DFT results

Calculations on CdSnF6 (space group R-3) with DFT (LDA) yield a calculated VBM–CBM gap of 3.8 eV.
With DFT (r2SCAN), we obtain for tetragonal perovskite SrRuO3 (space group #140) (-1.2% uniaxial strain along [100]) a DOS near E_F (about ±0.2 eV) of 0.249 states/eV per atom, a spin polarisation in the vicinity of the Fermi level of -85.74 %, a largest local spin magnetic moment μ_spin of 1.431 μ_B, an energy difference ΔE with respect to the unstrained lattice of 1.162 meV atom⁻¹ and a uniaxial stress (tension positive) of -2.518 GPa. As measured, unstrained SrRuO3 (perovskite, Pnma) has an ordered moment of 1.4 μB (for Ru, neutron diffraction).
With DFT (LDA), we obtain for anatase-type SnO2 (space group I41/amd) (+3% uniaxial strain along [001]) a volume per atom of 14 Å3/atom. Measurements on unstrained SnO2 (P42/mnm) find a volume of 11.92 Å³/atom (diffraction).
With DFT (PBEsol), we obtain for tetragonal ordered Hf0.5Zr0.5O2 (space group #115) (+3% uniaxial strain along [110]) a volume per atom of 11 Å3/atom.
Calculations on Cr3NbN4 (space group P4/mmm) (on the lattice of Ti3NbN4) with DFT (PBE) (remark: doubtful) yield an average nearest-neighbor distance ⟨d_NN⟩ of 2.063 Å.
Calculations on Nb3AsP2 (space group Cm) (Cm order with 42% unlike pairs) with DFT (PBE) (remark: doubtful: it includes the strain energy of another functional's geometry) yield a ΔH_f of -0.9 eV per atom.
Calculations on monoclinic PtPdNi2Si4 (space group #6) with DFT (PBEsol) yield a ΔH_f of -0.6 eV per atom.
Calculations on trigonal TiSiC2 (space group #156) with revPBE yield a directional harmonic mean hole mass ⟨1/m_h*⟩⁻¹ of 1.660 m₀.